DFT results

| Formula | Symmetry | Case | observed | Theory | Remark | Result |
|---|---|---|---|---|---|---|
| Co3In2O8 | C2/m | neutral indium vacancy (V_In), 26-site supercell | - | DFT (r2SCAN) | - | N(E) within ~0.4 eV of E_F 0.335 states/eV per atom; spin polarization near the Fermi level -71.78 %; net magnetic moment of the simulation cell (spin only) 5 Bohr magnetons; largest atomic spin magnetic moment 0.620 Bohr magnetons |
| Hf4CuP | P4/mcc | (101) facet, thickness t = 8.1 Å | - | BEEF-vdW | doubtful: it includes the strain energy of another functional's geometry | surface energy per unit area 1.9 J/m^2 |
| Ta3Mo | - | (100)-cut slab, approx. thickness: 9 Å, orientation: {110} (parent cubic basis), substitution: V for outermost Mo | - | hybrid DFT (HSE06) | - | N(E) within ~0.2 eV of E_F 0.854 states/eV per atom |
| BaGa4 | I4/mmm | strontium-for-barium substitution (Sr_Ba), 1-in-5 replacement | - | DFT-PBEsol | - | N(E) within ~0.4 eV of E_F 0.256 states/eV per atom |
| Mg3Ru2PtSn3 | P-62m | (10-10) facet, thickness t = 6.5 Å | - | hybrid DFT (HSE06) | doubtful | N(E) within ~0.2 eV of E_F 0.462 states/eV per atom |
| Sr2Pd4P3Sb | P-4m2 | Sn substituting for Sb, 1 in 4 | - | HISS | - | N(E) within ~0.4 eV of E_F 0.381 states/eV per atom |
| Zr4IrPt7Ag4 | C2/m | closely spaced impurity pair | - | r2SCAN+SOC | - | N(E) within ~0.4 eV of E_F 0.370 states/eV per atom |
| KZn2BO3Br2 | R32 | sulfur-for-oxygen substitution (S_O), 1-in-12 replacement | undoped KZn2BO3Br2 (R32): optical gap 6.01 eV (UV absorption edge) | DFT (r2SCAN) | - | computed largest E_g near the Fermi energy 3.967 eV; computed gap between the highest occupied and lowest unoccupied levels 3.967 eV |
| TlCdCrCl6 | P312 | neutral chlorine vacancy (V_Cl), 27-site supercell | - | PBE0-1/3 | doubtful | computed largest E_g near the Fermi energy 4.017 eV |
| SrRu2GeP | I4mm | neutral O interstitial, 25-atom cell, from the pure elements | - | DFT (LDA) | doubtful: it includes the strain energy of another functional's geometry | formation energy E_f -3.3 eV |
| Al2MoO6 | P42/mnm | (001) facet, thickness t = 8.6 Å | - | hybrid DFT (HSE06) | - | electron affinity χ 3.3 eV |
| Pb6SSe2Te3 | P3m1 | neutral lead vacancy (V_Pb) (site 4 of 6), 36-atom supercell, elemental reference states | - | DFT-PBEsol | - | formation energy E_f 2.0 eV |